DFT results

compound  symmetry  case  functional  remark  result  lab value
Ni6In2N  Fm-3m  (111) surface, 8.7 Å film  DFT (r2SCAN)  -  density of electronic states g(E) within roughly 0.2 eV on either side of the Fermi level 0.700 states/eV per atom  -
PbSnO3 (lead tin oxide)  #12  (100) surface, 12.6 Å slab  DFT (r2SCAN)  -  theoretical electronic band gap 2.53 eV  bulk PbSnO3 (Fd-3m): band gap 2.8 eV (powder, UV-vis diffuse reflectance)
H2Cd2O3  -  neutral V_H in a sheet, supercell of 28 atoms  DFT (r2SCAN)  doubtful  work function φ 4.80 eV  -
intermetallic Pd5Sn  #12  (100) surface, 8.3 Å slab  hybrid DFT (HSE06)  -  work function φ 4.75 eV  -
BaPb2F5I  #129  (100) surface, 6.0 Å slab  hybrid DFT (HSE06)  -  CBM depth below vacuum 2.94 eV  -
Ca3Ir2Ge4 (calcium iridium germanide)  #12  (010) surface, 6.4 Å slab  DFT (r2SCAN)  -  surface formation energy 1.09 J m⁻²  -
intermetallic Ag4Al3  #8  (010) surface, 5.9 Å slab  vdW-DF-cx  doubtful: it includes the strain energy of another functional's geometry  surface formation energy 1.31 J m⁻²  -
intermetallic Rh5Cu  #123  (110) surface, 3.8 Å slab  DFT (LDA)  -  work function φ 5.50 eV  -
Cs2VCl4Br2  #139  -  MACE-MPA-0 (machine-learned potential)  -  formation enthalpy -1.64 eV atom⁻¹  -
intermetallic Mg3PdGa2Al3  #189  (10-10) surface, 5.9 Å slab  DFT (PBEsol)  -  density of electronic states g(E) within roughly 0.2 eV on either side of the Fermi level 0.413 states/eV per atom  -
In7GaSe8  R3m  sheet, 1 layer  r2SCAN+D3(BJ)  doubtful  ionization potential 6.24 eV  -
intermetallic MoNi3  #194  W_Mo, 1 out of 6  AM05  -  density of electronic states g(E) within roughly 0.4 eV on either side of the Fermi level 1.066 states/eV per atom  -
Pd3Te2 (palladium telluride)  #63  (100) surface, 3.9 Å slab  DFT (r2SCAN)  -  surface formation energy 0.36 J m⁻²  -
KMnCl3 (potassium manganese chloride)  #140  neutral V_Cl (2-fold site), supercell of 30 atoms  DFT (r2SCAN)  doubtful  net spin magnetization integrated over the cell 0.000 μ_B; maximum local spin moment 4.398 μ_B  -
CaMn2SnO6 (calcium manganese tin oxide)  #146  Cd_Mn (site 2 of 2), 1 out of 8  DFT (LDA)  -  net spin magnetization integrated over the cell 27 μ_B; maximum local spin moment 4.633 μ_B  -
Ga4AlN3P2  #5  In_Ga (4-fold site), 1 out of 12  r2SCAN+D3(BJ)  -  substitution energy E_sub 1.00 eV  -